Simulation summary

[PET-OMAD-S (machine-learned potential)] Li₂SrSiTe₄ [P-42₁m, No. 113]: atomic volume = 30.9 Å3/atom
[PBE0] ScAg2InS4 [P2/m]: E_onset (α = 10 μm⁻¹) = 3.813 eV, reflectance (589 nm) = 18.22 %, optical constant n at 589 nm = 2.490, 589 nm extinction coefficient = 0.000, optical constant n at 193 nm = 2.474, 193 nm extinction coefficient = 1.744
[MGGAC] GaBi₃S₃Te₃ [Pm, No. 6], (001) plane strained biaxially by +2.4%: median energy of optical excitations = 3.583 eV
[r²SCAN] K₃SbO₄ [P-43n, No. 218], (001) plane strained biaxially by -1.5%: electron band mass = 0.50 m0
[HSE] PbAg2AlSe4 [I222]: calculated energy band gap = 0.00 eV
[HSE] 87R-SiC [R3m], +1.2% biaxial strain in the (11-20) plane: atomic volume = 10.5 Å3/atom [experiment: unstrained SiC (R3m): volume = 10.35 Å³/atom (diffraction)]
[mBEEF] Co₄Ir₂MoTa [Amm2, No. 38]: atomic volume = 12.6 Å3/atom
[HSE] antimony(III) fluoride [P6₃/mmc, No. 194]: D_calc = 6.095 g cm⁻³, mean NN distance = 2.268 Å, a = 4.022 Å, lattice constant c = 6.953 Å, mean bond length between the Sb site and its 11 nearest neighbours = 2.475 Å [experiment: SbF3 (orthorhombic, Ama2): density = 4.379 g/cm³ (294 K)]